ZnGeO3 (Amm2)
functional: AFQMC
cohesive energy: 4.479 eV per atom

GaLiF4 (Cmmm)
functional: PBEsol+SOC
calculated band-gap energy: 5.45 eV

SnAu4Ag (F-43m)
functional: PBEsol
incompressibility: 123 GPa

Ge4Sn3C (Pm)
functional: r²SCAN
mean shortest distance from Sn to any other atom: 2.406 angstrom

NiS (R-3m)
functional: LDA
lowest zone-center optical phonon frequency (negative if imaginary): 159.5 cm-1

MgAgZn2 (I4/mmm)
functional: SCAN
atomic volume: 15.6 Å3/atom

WYO4 (Cmmm)
functional: r²SCAN
E_form: -2.85 eV per atom

AlGa4N2As3 (R3m)
functional: r²SCAN
remark: without LO-TO splitting
highest-frequency Γ mode without LO–TO splitting: 625 cm-1

MgCd3Se4 (P-43m)
functional: PBEsol
extraordinary minus ordinary refractive index: 0.000

Heusler GaMnFe2
functional: HSE12s
remark: not the ground state; doubtful
atomic volume: 14.9 Å3/atom

ZnS (P63mc), (0001) biaxial strain, ε = +3%
functional: PBEsol
εs: 9.6
experimental value: unstrained ZnS (sphalerite, F-43m): static permittivity = 8.3 (mineral)

Re3S5Te (Cm)
functional: rVV10
remark: without LO-TO splitting
highest-frequency Γ mode without LO–TO splitting: 375 cm-1

CrSiTe3 (R-3)
functional: MS1
calculated band-gap energy: 0.90 eV
experimental value: band gap = 0.4 eV (layered rhombohedral R-3, single crystal, 300 K, UV-visible absorption)

Sr2OPo (P4/nmm), +1.5% shear, axes [001] and [110]
functional: PET-MAD-S 1.6 (machine-learned potential)
E_strain: 0.177 meV atom⁻¹
shearing stress (τ): 0.179 GPa

Ni2Sr4Ba2SO7 (P-1)
functional: PBEsol
remark: doubtful
hole eff. mass (directional harmonic avg.): 4.347 m_e

Ge2BiInTe5 (Cm)
functional: PBEsol
remark: doubtful: differences from other cells or methods may come from unequal k-meshes, smearings or other settings
lowest zone-center optical phonon frequency (negative if imaginary): -41.78 cm-1

FeV3 (Pm-3n), (001) biaxial strain, ε = -1.5%
functional: r²SCAN
density of electronic states g(E) within roughly 0.2 eV on either side of the Fermi level: 0.749 states/eV per atom
E_strain: 8.637 meV atom⁻¹
average in-plane stress (σxx + σyy)/2 (tensile > 0): -7.742 GPa

Co2B (I4/mcm)
functional: HSE06
lowest zone-center optical phonon frequency (negative if imaginary): -634.7 cm-1

MgZnSe2 (P-4m2), at 4 GPa
functional: PBEsol
atomic volume: 22.8 Å3/atom

chalcopyrite ZnGeAs2 (I-42d), -3% uniaxial strain along [100]
functional: PBEsol
lowest zone-center optical phonon frequency (negative if imaginary): 64.86 cm-1

InS (Pnnm), -0.5% biaxial strain in the (100) plane
functional: r²SCAN
atomic volume: 24.9 Å3/atom
experimental value: unstrained InS (Pnnm): volume = 23.29 Å³/atom (diffraction)

TaIrCoAl (R3m)
functional: SCAN0
largest single-site spin moment (m_max): 1.884 Bohr magnetons

SnB2TiO6 (R-3), under biaxial strain of +1.6% in the (11-20) plane, other dimensions fixed
functional: r²SCAN
lowest zone-center optical phonon frequency (negative if imaginary): -111.8 cm-1
average high-frequency dielectric constant: 5.174
static refractive index n(0) averaged over directions: 2.275

Zn2Ba2AsSbF2 (P4mm), ε_[100] = -0.5%, uniaxial
functional: LDA
atomic volume: 21.1 Å3/atom

GaPt3 (Pm-3m), lattice parameters set to Pt3Pb values
functional: PBEsol
remark: without LO-TO splitting
highest-frequency Γ mode without LO–TO splitting: 132 cm-1

LaNi2SbAs (Cmcm)
functional: r²SCAN
lowest zone-center optical phonon frequency (negative if imaginary): -45.47 cm-1

Bi2PtLa (P4/nmm)
functional: HSE06
density of electronic states g(E) within roughly 0.2 eV on either side of the Fermi level: 0.500 states/eV per atom

ordered MgGe0.5Si0.5As2 (I-4), lattice parameters set to Mg2SnSiAs4 values
functional: HSE06
calculated minimum direct energy gap: 1.597 eV

ordered Sc0.5Al0.5N (P3m1), ε_[11-20] = -2.25%, uniaxial
functional: PBEsol
lowest zone-center optical phonon frequency (negative if imaginary): 195.2 cm-1
orientation-averaged phonon thermal conductivity at 300 K: 71.56 W/mK
phonon thermal conductivity κph in the plane normal to c at 300 K: 79.04 W/mK
c-axis component of the lattice thermal conductivity tensor at 300 K: 56.61 W/mK
isotopically pure lattice thermal conductivity κ_pure at 300 K, averaged over x, y and z: 71.60 W/mK

CdNiC2O6 (R-3), -1% biaxial strain in the (0001) plane
functional: sX-LDA
magnetic moment: 0.20 μB/atom

Cd3SnTe4 (I-42m)
functional: MS1
calculated minimum direct energy gap: 1.594 eV

BeZn2HgTe4 (P-42m)
functional: PBEsol
hole eff. mass (directional harmonic avg.): 0.166 m_e
G_VRH: 23.08 GPa
E_VRH: 60.05 GPa
elastic constant C11: 70.89 GPa
elastic constant C12: 40.50 GPa